Crystal & Space group & measured & Method & Atomic volume [Å3/atom] \\
\hline
Ca$_{2}$RuSi$_{2}$ (calcium ruthenium silicide) & C2/m & - & PET-MAD-S 1.6 (machine-learned potential) & 20.9 \\
hcp Ni & - & Ni (Fm-3m): volume 10.94 Å³/atom (diffraction) & DFT-PBEsol & 10.4 \\
Y$_{2}$FeNiGe$_{4}$ (yttrium iron nickel germanide) & Amm2 & - & DFT-r2SCAN & 17.7 \\
ScNbO$_{4}$ (scandium niobium oxide) & Cmcm & - & DFT-HSE06 & 14.3 \\